## Ca$_2$Rh$_3$ [#71]
r²SCAN results
near-Fermi-level density of states (DOS, window half-width ≈ 0.2 eV): 0.583 states/eV per atom
spin polarisation in the vicinity of the Fermi level: -29.44 %
maximum atom-resolved spin moment: 0.533 μB
Drude plasma energy ħω_p averaged over directions: 4.744 eV
directionally averaged resistivity–mean free path product: 13.99 10⁻¹⁶ Ω m²

## L12 Ni3Co [Pm-3m]
HSE06 results
near-Fermi-level density of states (DOS, window half-width ≈ 0.2 eV): 0.750 states/eV per atom
spin polarisation in the vicinity of the Fermi level: -75.61 %
maximum atom-resolved spin moment: 2.135 μB
measured: Ni3Co (Fm-3m): ordered moment = 1.9 μB (for Co, neutron diffraction)

## In$_3$AuSb$_4$ [#121]
PBEsol results
near-Fermi-level density of states (DOS, window half-width ≈ 0.2 eV): 0.505 states/eV per atom

## BaSrNi$_4$ [#71]
LDA results
remark: doubtful: the average over energy may be far from the value at the Fermi level itself, and can even change the other way
near-Fermi-level density of states (DOS, window half-width ≈ 0.2 eV): 1.389 states/eV per atom

## ScCd$_2$ [#191], lattice fixed to that of YCd$_2$
HSE06 results
near-Fermi-level density of states (DOS, window half-width ≈ 0.2 eV): 0.665 states/eV per atom
mean Fermi speed: 5.580 10⁵ m/s

## MgCeSn [#139], +3% biaxial strain parallel to (100), zero out-of-plane strain
LDA+SOC results
near-Fermi-level density of states (DOS, window half-width ≈ 0.2 eV): 3.555 states/eV per atom
maximum atom-resolved spin moment: 0.721 μB
largest magnitude of the atomic orbital moment μ$_L$: 0.943 μB
measured: unstrained MgCeSn (Pnma): ordered moment = 1.45 μB (for Ce, 2 K, neutron powder diffraction)

## Si5C [Imm2], at 1.5 GPa
PBEsol results
near-Fermi-level density of states (DOS, window half-width ≈ 0.2 eV): 0.086 states/eV per atom
Drude plasma energy ħω_p averaged over directions: 1.790 eV
directionally averaged resistivity–mean free path product: 76.45 10⁻¹⁶ Ω m²

## VMn$_3$ [#221]
LDA results
near-Fermi-level density of states (DOS, window half-width ≈ 0.2 eV): 1.457 states/eV per atom
mean Fermi speed: 3.744 10⁵ m/s

## TiZrSSe$_3$ [#156]
rVV10 results
near-Fermi-level density of states (DOS, window half-width ≈ 0.2 eV): 0.474 states/eV per atom
G$_H$: 13.83 GPa
aggregate Young's modulus Y (VRH): 37.18 GPa
elastic stiffness constant C$_{11}$: 113.0 GPa
elastic stiffness constant C$_{12}$: 43.55 GPa
elastic stiffness constant C$_{13}$: 15.25 GPa

## HfZrMo$_2$ [#123]
OFR2 results
near-Fermi-level density of states (DOS, window half-width ≈ 0.2 eV): 1.655 states/eV per atom
mean Fermi speed: 4.012 10⁵ m/s

## Ag$_2$AsS$_3$ [#44], -4.5% (100) biaxial strain
PBEsol results
remark: doubtful: the average over energy may be far from the value at the Fermi level itself, and can even change the other way
near-Fermi-level density of states (DOS, window half-width ≈ 0.2 eV): 0.651 states/eV per atom

## BaAgCuSi [#160]
vdW-DF results
near-Fermi-level density of states (DOS, window half-width ≈ 0.2 eV): 0.399 states/eV per atom
mean Fermi speed: 5.829 10⁵ m/s

## VNi$_5$ [#189]
HISS results
near-Fermi-level density of states (DOS, window half-width ≈ 0.2 eV): 0.646 states/eV per atom

## CoPtCu [#129]
PBEsol results
near-Fermi-level density of states (DOS, window half-width ≈ 0.2 eV): 0.740 states/eV per atom
spin polarisation in the vicinity of the Fermi level: -45.75 %
G$_H$: 93.70 GPa
aggregate Young's modulus Y (VRH): 246.7 GPa
elastic stiffness constant C$_{11}$: 387.3 GPa
elastic stiffness constant C$_{12}$: 121.7 GPa

## Ba3Mg2Zn [P4/mmm]
r²SCAN results
near-Fermi-level density of states (DOS, window half-width ≈ 0.2 eV): 0.836 states/eV per atom
Drude plasma energy ħω_p averaged over directions: 3.893 eV
unscreened plasma energy in the basal plane: 4.009 eV
Drude plasma energy ħω_p along the c axis: 3.652 eV
directionally averaged resistivity–mean free path product: 18.33 10⁻¹⁶ Ω m²
ρ$_{0λ}$ within the basal plane: 17.22 10⁻¹⁶ Ω m²

## TiV$_2$CN$_2$ [#164], lattice fixed to that of TiNb$_2$CN$_2$
HSEsol results
near-Fermi-level density of states (DOS, window half-width ≈ 0.2 eV): 0.501 states/eV per atom

## TiTeH$_2$ [#166]
optB88-vdW results
near-Fermi-level density of states (DOS, window half-width ≈ 0.2 eV): 0.201 states/eV per atom

## LaLuS$_2$ [#123]
SOGGA11 results
near-Fermi-level density of states (DOS, window half-width ≈ 0.2 eV): 0.492 states/eV per atom
mean Fermi speed: 7.400 10⁵ m/s

## LaTi$_3$ [#187]
PBEsol results
near-Fermi-level density of states (DOS, window half-width ≈ 0.2 eV): 1.252 states/eV per atom
Drude plasma energy ħω_p averaged over directions: 4.007 eV
unscreened plasma energy in the basal plane: 4.576 eV
Drude plasma energy ħω_p along the c axis: 2.509 eV
directionally averaged resistivity–mean free path product: 10.61 10⁻¹⁶ Ω m²
ρ$_{0λ}$ within the basal plane: 8.411 10⁻¹⁶ Ω m²

## BaIn$_4$Ge$_2$Si [#123], lattice fixed to that of BaMg$_4$Ge$_2$Si
SG4 results
near-Fermi-level density of states (DOS, window half-width ≈ 0.2 eV): 0.535 states/eV per atom

## TiMoC [Cm]
HSE06 results
near-Fermi-level density of states (DOS, window half-width ≈ 0.2 eV): 0.306 states/eV per atom

## LaCd$_2$HgSi [#107]
optB86b-vdW results
near-Fermi-level density of states (DOS, window half-width ≈ 0.2 eV): 0.290 states/eV per atom

## MgTaIr$_2$ [#225]
WC results
near-Fermi-level density of states (DOS, window half-width ≈ 0.2 eV): 0.917 states/eV per atom
mean Fermi speed: 3.173 10⁵ m/s

## TaRu$_5$Si$_4$ [#123], -1.5% (110) biaxial strain
r2SCAN+SOC results
near-Fermi-level density of states (DOS, window half-width ≈ 0.2 eV): 0.329 states/eV per atom
average in-plane normal stress (+ tensile, − compressive): -6.388 GPa

## V2NbMoSi4 [Pmm2]
LDA results
near-Fermi-level density of states (DOS, window half-width ≈ 0.2 eV): 0.613 states/eV per atom

## Ca$_2$Pd$_3$Au [#166]
r²SCAN results
near-Fermi-level density of states (DOS, window half-width ≈ 0.2 eV): 0.400 states/eV per atom

## NiAs-type SnCu, -1% (0001) biaxial strain
PBEsol results
near-Fermi-level density of states (DOS, window half-width ≈ 0.2 eV): 0.326 states/eV per atom
mean Fermi speed: 11.52 10⁵ m/s
elastic strain energy: 2.090 meV per atom
average in-plane normal stress (+ tensile, − compressive): -1.792 GPa

## D019 MoRh$_3$
PBEsol results
near-Fermi-level density of states (DOS, window half-width ≈ 0.2 eV): 0.801 states/eV per atom

## Si$_2$Al [#123]
SOGGA results
near-Fermi-level density of states (DOS, window half-width ≈ 0.2 eV): 0.388 states/eV per atom
mean Fermi speed: 10.22 10⁵ m/s
Drude plasma energy ħω_p averaged over directions: 11.05 eV
unscreened plasma energy in the basal plane: 11.07 eV
Drude plasma energy ħω_p along the c axis: 11.02 eV
directionally averaged resistivity–mean free path product: 5.503 10⁻¹⁶ Ω m²

## NbMoSi$_2$ [#44]
AM05 results
near-Fermi-level density of states (DOS, window half-width ≈ 0.2 eV): 0.586 states/eV per atom
mean Fermi speed: 3.250 10⁵ m/s

## GeSeTe [#12]
rev-vdW-DF2 results
near-Fermi-level density of states (DOS, window half-width ≈ 0.2 eV): 0.435 states/eV per atom
G$_H$: 7.29 GPa
aggregate Young's modulus Y (VRH): 19.64 GPa
Poisson's ratio ν$_H$ in the Hill approximation: 0.347

## Cd$_3$ZnO$_4$ [#139]
PBEsol results
near-Fermi-level density of states (DOS, window half-width ≈ 0.2 eV): 0.112 states/eV per atom